Crystal & Symmetry & Case & experiment & Functional & Remark & Result \\
\hline
rhombohedral TaBiBa2O6 & - & Lu atom occupying a Ta lattice site (Lu_Ta), 1/4 substitution & TaBiBa2O6 (R-3): band gap = 3.2 eV (film, 40 nm, optical absorption) & HSE03 & - & calculated largest gap near EF 2.571 eV; calculated electronic gap between occupied and empty levels 0.000 eV \\
triclinic Ti2HfO6 & P1 & neutral interstitial Li atom (Li_i), calculated in a cell of 36 atoms & - & DFT-HSE06 & - & calculated largest gap near EF 2.441 eV; calculated electronic gap between occupied and empty levels 1.819 eV; net μ_spin per cell 1 Bohr magnetons; maximum local spin moment 0.708 Bohr magnetons \\
trigonal Ga9TeSe5S3 & P31m & small pair separation & - & B1WC & - & calculated largest gap near EF 1.734 eV; calculated electronic gap between occupied and empty levels 1.734 eV \\
rhombohedral Sr2SbBr & R-3m & Sn atom occupying a Sb lattice site (Sn_Sb), 1/7 substitution & - & M05-2X & doubtful & calculated largest gap near EF 2.707 eV; calculated electronic gap between occupied and empty levels 2.707 eV \\